crystal, symmetry, case, theory, result, experimental value
Sc2CCl2, "R-3m, no. 166", -, r2SCAN+rVV10, density 3.19 g/cm^3; signed distance to the hull of all other phases (positive above) -59 meV per atom; cohesive energy per atom 5.63 eV per atom, -
WCo2Ir4Ga, "P4/mmm, no. 123", -, r2SCAN, cell volume per atom 13.6 Å3/atom, -
LiF·2H2O, "Pna21, no. 33", -, r2SCAN+rVV10, theoretical min. direct gap 6.88 eV, -
Rb2Ag2F9, Cm, -, r2SCAN, cell volume per atom 18.0 Å3/atom, -
KNaSc2Te4, R-3m, -, r2SCAN+rVV10, density 4.56 g/cm^3; signed distance to the hull of all other phases (positive above) 1 meV per atom; cohesive energy per atom 4.01 eV per atom, -
Li4Ca3F10, Immm, -, r2SCAN, density 2.94 g/cm^3; cohesive energy per atom 4.96 eV per atom, -
Na2CuSb, "Cmcm, no. 63", -, HSEsol, theoretical min. direct gap 1.20 eV; density 3.98 g/cm^3; signed distance to the hull of all other phases (positive above) -14 meV per atom, -
MnPdAs, P4/nmm, transition: Curie, PBE force theorem, paramagnetic Curie temperature θp (force theorem) 424 K; magnon bandwidth W (force theorem) 79 meV; spin-wave stiffness constant (magnetic force theorem) 286 meV Å², -
PtTe, "R-3m, no. 166", -, r2SCAN+rVV10, cell volume per atom 24.3 Å3/atom, volume 22.65 Å³/atom (diffraction)
AgInAl2Te5, "P1, no. 1", -, HSE06, theoretical electronic band gap 1.95 eV, -
Ta3Re2Ge3C, "P63/mcm, no. 193", -, r2SCAN, cell volume per atom 14.3 Å3/atom, -
CaNiO3, "P63/mmc, no. 194", -, r2SCAN+U, density 4.47 g/cm^3, -
CrSbO4, "I41md, no. 109", -, r2SCAN+rVV10, net magnetization 0.00 μB per atom, -
Sr3Sc2O5Cl2, "I4/mmm, no. 139", -, r2SCAN, cell volume per atom 16.6 Å3/atom, -
KBaMg3As3, P4/nmm, -, HSE06, theoretical min. direct gap 1.63 eV, -
ScTh2PSe4, "C2/c, no. 15", -, r2SCAN+rVV10, formation energy per atom -1.88 eV per atom, -
FeZrF6, "Immm, no. 71", -, HSE06, band gap narrowing due to parallel spin alignment (HSE06) 0.24 eV; HSE06 band gap in the ferromagnetic state 3.53 eV, -
cubic perovskite BaMoO3, -, -, r2SCAN, maximum local magnetic moment 0.82 Bohr magnetons; volume magnetization μ0M 0.00 T; magnitude of the spin polarisation P at the Fermi energy 0.0 %; energy of the lowest non-ferromagnetic order relative to the ferromagnetic state -112 meV per magnetic atom, -
Rb2PtS2, Immm, -, HSE06, theoretical electronic band gap 2.39 eV, -
Ba3Ni2NbO9, "Cm, no. 8", -, r2SCAN+U, formation energy per atom -2.43 eV per atom, -
Bi2NBr2F, "Pm, no. 6", -, r2SCAN+rVV10, formation energy per atom -0.81 eV per atom, -
ordered NiSn0.25Ge0.75, "Pm, no. 6", -, r2SCAN, modulus of elasticity in shear 57 GPa; Young's modulus of elasticity 150 GPa, -
MnMo2O4, P2, -, r2SCAN, net magnetization 0.00 μB per atom, -
CaNiPd3O8, R-3m, -, r2SCAN+U, net magnetization 0.00 μB per atom, -